DFT results

Compound  Space group  System  experimental value  Theory  Remark  Volume [A^3/atom]
ScAgSn2Se4  P1  -  -  r²SCAN  -  25
RuB  P-6m2  -0.8% uniaxial strain along [11-20]  -  r²SCAN  -  10
Na7Ag5Sb4O16  P2  -  -  PBEsol  -  13
keatite (silicon(IV) oxide)  P43212  +0.75% [001] uniaxial strain  unstrained SiO2 (P41212): volume = 13.34 Å³/atom (diffraction)  PBEsol  -  14
Ag2ZnSiS4  Pc  at 6 GPa  -  PBEsol  -  19
Ta4Pd3Pt  Fmm2  -  -  EAM (force field)  doubtful: it relaxed to a cell whose proportions differ from the given one's by over 8%  17
HfZrMoSe6  R3  -  -  LDA  doubtful  21
YInAl2N4  C2/m  -  -  PET-OMat-S (machine-learned potential)  -  11
Th3P4-type Sm3S4  -  -  volume = 21.93 Å³/atom (diffraction)  MACE-MPA-0 (machine-learned potential)  -  22
Nb5Si3  I4/mcm  +1.5% uniaxial strain along [100]  unstrained Nb5Si3 (I4/mcm): volume = 15.91 Å³/atom (diffraction)  HSE06  -  16
titanium orthosilicate (TiSiO4)  Pmmm  -1% biaxial strain parallel to (001)  -  rigid-ion Morse (force field)  -  9
In6AlAs2P5  Cm  -  -  PBEsol  -  25
ordered Al0.625Ga0.375N  C222  +0.75% [100] uniaxial strain  -  r²SCAN  -  9
CsUZrTe5  Pmma  -  volume = 34.21 Å³/atom (153 K, diffraction)  PBEsol  -  33
Ag2PdO2  Immm  +1% biaxial strain in the (010) plane  unstrained Ag2PdO2 (Immm): volume = 13.56 Å³/atom (diffraction)  PET-MAD-S 1.6 (machine-learned potential)  -  14
FeRh2Al  P4/mmm  -  -  PET-OMat-S (machine-learned potential)  -  14
In5Ga2PSb6  R3m  +2% biaxial strain in the (0001) plane  -  MACE-MPA-0+D3(BJ) (machine-learned potential)  -  32
mu-Nb6Fe7  -  -  -  PBEsol  -  13
PbSi4C4Sn  Cm  -  -  PBEsol  -  14
CaAlNO  Pca21  -  -  SevenNet-l3i5 (machine-learned potential)  -  13
Zn5HgSSe5  R3  -  -  PET-MAD-S 1.6 (machine-learned potential)  -  23
inverse trirutile WV2O6  -  -1.5% [100] uniaxial strain  unstrained WV2O6 (P42/mnm): volume = 10.55 Å³/atom (diffraction)  r²SCAN  -  10
Ru3Ga  Pm-3m  -  -  r²SCAN  -  14
Ti4Ni4GeSi3  Pm  -1% uniaxial strain along [100]  -  PET-OMat-S (machine-learned potential)  -  13
A15 Mo3Pt  Pm-3n  +2% biaxial strain parallel to (001)  unstrained Mo3Pt (Pm-3n): volume = 15.50 Å³/atom (diffraction)  MS1  -  16
AsTe  Fm-3m  -  -  HSE06  -  25
SnH8  I-4m2  at 1 GPa  -  HSE06+D3  doubtful: two programs disagree under rev-vdW-DF2  12
RbAlAsH  P63mc  -  -  PBEsol  -  23
MoPt  Pmma  -  -  PBEsol  -  15
SrPtGa2Si  I4mm  -  -  r²SCAN  -  20
BaTiIrGa  F-43m  -  -  HSE06  -  19
Ba6SSe3Te2  C2/m  -  -  HSE06  -  38